PBEsol run on Pd5Ni2 (I4/mmm), (100) surface, 5.4 Å film (remark: doubtful: the cells may differ in a second way, such as a distortion that only some of them made, so their differences needn't come from the stated change) finished: extent of the slab's atomic coordinates along the surface normal = 4.641 angstrom
r2SCAN run on GeSi5C5Sn (Pm), Sn-site Bi (BiSn), 1-in-4 replacement finished: length of lattice vector a = 5.815 angstrom, lattice parameter b = 3.279 angstrom, c = 8.022 angstrom, average of the 4 shortest interatomic distances from the doping site = 2.292 angstrom, relative variation of the volume per atom = 0.673 %
r2SCAN run on BaLaCuS2Se (Cmcm), neutral Cu-on-S antisite, 36-atom cell finished: largest host-atom relaxation distance = 0.180 angstrom
PBEsol run on Ca2Al2O5 (Ima2), Mo substituting for Al (6-fold site), 1 in 8 (remark: doubtful: two programs disagree under PBEsol) finished: largest atomic spin magnetic moment = 1.645 μ_B
rev-vdW-DF2 run on AgNCO (P21/m) finished: average volume per atom = 15 A^3/atom; vs experiment: volume = 14.89 Å³/atom (diffraction)
r2SCAN+rVV10 run on In2AlPAs2 (Pm) (remark: doubtful: it includes the strain energy of another functional's geometry) finished: E_f = -0.4 eV/atom
SOGGA run on Pd3In7 (Im-3m), In-site Na (NaIn) (7-fold site), 1-in-28 replacement (remark: doubtful) finished: DOS near EF (about ±0.4 eV) = 0.275 states/eV per atom
SOGGA run on ZrPbO4(110) surface (I4_1/a), film 7.4 angstroms in thickness (remark: doubtful: it includes the strain energy of another functional's geometry) finished: surface energy = 1.0 J/m2
PBEsol run on VCrIrSi (F-43m), Si-site In (In_Si), In doping level: 25% finished: DOS near EF (about ±0.4 eV) = 0.682 states/eV per atom
r2SCAN+rVV10 run on Ti3Ni (Pm-3n) finished: DOS near EF (about ±0.4 eV) = 1.212 states/eV per atom
r2SCAN run on Hf2PdP2(11-20) surface (P6_3/mmc), film 7.8 angstroms in thickness finished: surface energy = 1.4 J/m2
rev-vdW-DF2 run on Ge2O3 (R-3), sheet, 1 layer finished: ionization energy = 6.1 eV
r2SCAN+rVV10 run on Mn3Ni2(101) surface (P4/mmm), film 10.8 angstroms in thickness (remark: doubtful: it includes the strain energy of another functional's geometry) finished: surface energy = 2.3 J/m2
r2SCAN+D3(BJ) run on MgSnSi2O6 (R3) finished: orientationally averaged effective hole mass (harmonic average) = 1.124 mₑ
LDA run on IrNi5(10-10) surface (P-62m), film 11.3 angstroms in thickness (remark: doubtful: it includes the strain energy of another functional's geometry) finished: surface energy = 3.0 J/m2
vdW-DF3-opt2 run on Y4Ga2N(001) surface (I4/mmm), film 22.3 angstroms in thickness finished: DOS near EF (about ±0.2 eV) = 0.511 states/eV per atom